{"formula": "Sn2SSe2Te", "sg": "Imm2, No. 44", "case": "(110) face, film thickness 16.3 Å", "xc": "HSE06", "computed electronic band gap [eV]": 0.00}
{"formula": "LaSe2", "sg": "Immm, No. 71", "observed": "LaSe2 (P21/c): band gap 1.06 eV (film, optical transmission)", "xc": "GW (G0W0 from HSE06)", "computed electronic band gap [eV]": 2.30}
{"formula": "Ba3In2O6", "sg": "I4/mmm, No. 139", "observed": "band gap 2.8 eV (tetragonal, powder)", "xc": "r2SCANh", "computed electronic band gap [eV]": 2.02}
{"formula": "Ti6PtTe2", "sg": "P-62m, No. 189", "xc": "HISS", "computed electronic band gap [eV]": 0.00}
{"formula": "Ag2CuInS4", "sg": "I-4, No. 82", "case": "(100) face, film thickness 8.4 Å", "xc": "HSE06", "computed electronic band gap [eV]": 0.00}
{"formula": "SnO", "sg": "P2_12_12_1, No. 19", "observed": "SnO (P4/nmm): band gap 0.7 eV (indirect, approximate)", "xc": "sX-LDA", "computed electronic band gap [eV]": 1.16}
{"formula": "W6Mo", "sg": "I4/mmm, No. 139", "case": "(100) face, film thickness 6.3 Å", "xc": "PBEsol", "computed electronic band gap [eV]": 0.00}
{"formula": "MgCo2B2", "sg": "I4/mmm, No. 139", "case": "(100) face, film thickness 3.4 Å", "xc": "PBEsol+DMFT", "computed electronic band gap [eV]": 0.00}
{"formula": "Ag8Cu", "sg": "P-1, No. 2", "case": "(100) face, film thickness 9.4 Å", "xc": "PBEsol", "computed electronic band gap [eV]": 0.00}
{"formula": "AlCu", "case": "(010) film, about 8 Å thick (on the ordered crystal's own axes)", "xc": "optB86b-vdW", "computed electronic band gap [eV]": 0.00}
{"formula": "Fe3B4", "sg": "Immm", "case": "(010) surface, 7.4 Å film", "xc": "HSE06", "computed electronic band gap [eV]": 0.00}
{"formula": "TaNb6Mo2", "sg": "C2/m", "xc": "HSE06", "computed electronic band gap [eV]": 0.00}